Q: What does DFT-PBEsol give for Ni₅Pu [P6/mmm]?
A: The V/N is 12.9 Å³/atom.
Experimentally, Ni5Pu (P6/mmm) has a volume of 13.62 Å³/atom (diffraction).

Q: What does MACE-MPA-0 (machine-learned potential) give for Ge₃OTi₅ [P6₃/mcm]?
A: The V/N is 14.5 Å³/atom.

Q: What does DFT-PBEsol give for CaS₆SnSr₄ [C2/m]?
A: The V/N is 25.6 Å³/atom.

Q: What does PET-OMat-S (machine-learned potential) give for LaSe₂ [P4/nmm]?
A: The V/N is 25.9 Å³/atom.

Task: estimate the MS2 result for SSnZn [P3m1].
Answer: V/N 20.2 Å³/atom

Task: estimate the PET-MAD-S 1.6 (machine-learned potential) result for moganite (O₂Si).
Answer: V/N 12.7 Å³/atom
In experiments on it, the volume is 12.67 Å³/atom (298 K, diffraction).

Q: What does DFT-PBEsol give for Fe₂NiPb [P4/mmm]?
A: The V/N is 13.8 Å³/atom.

Q: What does MACE-MPA-0 (machine-learned potential) give for GeHfPt [Pnma] (+0.5% biaxial strain in the (010) plane)?
A: The V/N is 17.1 Å³/atom.

Q: What does MACE-MPA-0 (machine-learned potential) give for AuGe₄ [Ccce]?
A: The V/N is 19.7 Å³/atom.

Q: What does optB88-vdW give for CuPd₂Sn [Fm3̄m] (at 4 GPa)?
A: The V/N is 15.4 Å³/atom.

Q: What does r²SCAN+rVV10 give for SO2 [I41/amd]?
A: The V/N is 10.7 Å³/atom.
In experiments on SO2 (Aea2), the volume is 18.45 Å³/atom (143 K, diffraction).

Q: What does PET-OMat-S (machine-learned potential) give for H₆IrLa [R3̄m]?
A: The V/N is 9.4 Å³/atom.